1. orthorhombic Ta₃Nb₂Fe (Cmmm), spins ferromagnetic: DFT-PBEsol longitudinal speed of sound in a polycrystal 4.609 km/s, transverse speed of sound in a polycrystal 2.065 km/s, elastic Debye temperature 273.5 K
2. RbAlSe2O8 (P-3m1), at 8 GPa: mTASK (remark: doubtful) hole mass (harmonic mean over directions) 3.179 m_e
3. orthorhombic Pt₃AgCu₄ (Pmm2), -1% uniaxial strain along [010]: r²SCAN+D3(BJ)-ATM density of states within about 0.2 eV of the Fermi level 0.446 states/eV per atom, energy relative to the unstrained cell 0.256 meV/atom, uniaxial stress, positive in tension -0.655 GPa
4. hexagonal KSrGeO₃F (P6̄m2): DFT-r2SCAN lattice constant a 5.797 Å, lattice constant c 4.607 Å, density 3.299 g/cm³, mean distance to the nearest neighbour 2.030 Å
5. monoclinic CuNbO₃ (C2/m), +1.5% uniaxial strain along [100]: DFT-PBEsol theoretical smallest direct gap 1.142 eV; vs observed: unstrained CuNbO3 (C2/m): smallest direct gap 2.09 eV (powder, diffuse reflectance)
6. trigonal Mn₃STe₂ (P3m1), on the lattice of Zn3STe2: DFT-HSE06 largest spin moment on one atom 4.527 μB
7. orthorhombic YScGaN₃ (Imm2), at 10 GPa: DFT-r2SCAN volume 11.4 Å³/atom
8. monoclinic C₅H₅ClIAs (P2₁/m), at 3 GPa: DFT-r2SCAN (remark: doubtful) hole mass (harmonic mean over directions) 2.303 m_e
9. tetragonal zirconium germanate (I4₁/a): r²SCANh theoretical smallest direct gap 5.703 eV
10. orthorhombic Ni₃AgCu₂Al₂ (Pmmm), on the lattice of Pt3AgCu2Al2: DFT-HSE06 elastic Debye temperature 332.9 K
11. tetragonal MnCu₄ZnAlGa (P4/mmm): DFT-PBEsol density 7.819 g/cm³, mean distance to the nearest neighbour 2.563 Å, lattice constant a 3.805 Å, lattice constant c 6.911 Å, mean distance from the Al site to its 12 nearest neighbours 2.601 Å
12. Ni2PdSn2 (P3m1): DFT-r2SCAN lattice constant a 4.228 Å, lattice constant c 5.268 Å, density 9.392 g/cm³, mean distance to the nearest neighbour 2.546 Å, shortest distance from Sn to its first shell of neighbours 2.445 Å, longest distance from Sn to its first shell of neighbours 2.873 Å
13. scheelite-type LuVO4 (I41/a), +1.6% biaxial strain in the (001) plane: DFT-HSE06 theoretical band gap 4.27 eV; vs observed: unstrained LuVO4 (I41/amd): band gap 3.87 eV (luminescence excitation spectra)
14. cubic MnZn₃Pt₁₂ (Im3̄m): DFT (LDA) net moment 0.23 μB/atom
15. orthorhombic Mg₂SnSe₄ (Cmc2₁): rSCAN (remark: doubtful: it includes the strain energy of another functional's geometry) energy of formation -0.93 eV/atom
16. trigonal Sn₃S₄SeTe (P3m1): r²SCAN+D3(BJ) energy of formation -0.44 eV/atom
17. monoclinic Mg₂ZnHgSSe₃ (Pm), at 4 GPa: DFT-HSE06 theoretical band gap 2.04 eV
18. monoclinic K₂TeBr₄I₂ (C2/m), -2% biaxial strain in the (010) plane: PET-MAD-S 1.6+D3(BJ) (machine-learned potential) energy relative to the unstrained cell 2.412 meV/atom, mean in-plane stress, positive in tension -0.553 GPa
19. TaNb6MoC4 (P3m1): PET-OMAD-S (machine-learned potential) elastic constant C44 42.71 GPa, Poisson's ratio (Hill average) 0.344, longitudinal speed of sound in a polycrystal 5.738 km/s, transverse speed of sound in a polycrystal 2.801 km/s, elastic Debye temperature 392.7 K
20. orthorhombic Lu₃HfN₄ (Cmmm): DFT-PBEsol volume 12.5 Å³/atom
21. orthorhombic CuPtNi₂Al₂ (Amm2), +0.8% uniaxial strain along [001]: DFT-r2SCAN lattice constant a 3.595 Å, lattice constant b 3.726 Å, lattice constant c 11.19 Å, density 9.527 g/cm³, mean distance to the nearest neighbour 2.532 Å, shortest distance from Cu to its first shell of neighbours 2.549 Å
22. Lu3ZrAs4 (Cmmm): DFT-r2SCAN volume 22.0 Å³/atom
23. hexagonal W₃MoS₈ (P6̄m2): rev-vdW-DF2 theoretical smallest direct gap 1.468 eV; vs observed: Mo0.25W0.75S2 (alloy, P63/mmc): band gap 2.27 eV (1 layer, 300 K, scanning tunnelling spectroscopy)
24. orthorhombic BiNS₂Cl₆ (Immm): r²SCAN+D4 hole mass (harmonic mean over directions) 1.658 m_e
25. davemaoite (calcium metasilicate) (Pm3̄m), -2.25% biaxial strain in the (001) plane: DFT-PBEsol (remark: doubtful) hole mass (harmonic mean over directions) 0.879 m_e
26. orthorhombic Ag₃PSe₄ (Pmn2₁), +1.5% biaxial strain in the (001) plane: DFT-r2SCAN (remark: doubtful) hole mass (harmonic mean over directions) 0.973 m_e
27. monoclinic Ru₅Rh (C2/m): DFT-r2SCAN volume 13.5 Å³/atom
28. monoclinic Ba₃CaLa₂N₄ (Pm), at 6 GPa: BEEF-vdW theoretical band gap 0.00 eV
29. monoclinic Mg₂HgZnTe₄ (Cm): DFT-PBEsol energy of formation -0.53 eV/atom
30. rhombohedral V₂PSe₂ (R3̄m): rev-vdW-DF2 density 5.521 g/cm³, mean distance to the nearest neighbour 2.416 Å, lattice constant a 3.414 Å, lattice constant c 25.99 Å, mean distance from the V site to its 6 nearest neighbours 2.437 Å
31. tetragonal K₂TcFCl₅ (I4mm): r²SCAN+SOC volume 24.8 Å³/atom
32. rhombohedral Bi₂S₂Se (R3̄m): DFT-r2SCAN (remark: doubtful: it includes the strain energy of another functional's geometry) energy of formation -0.39 eV/atom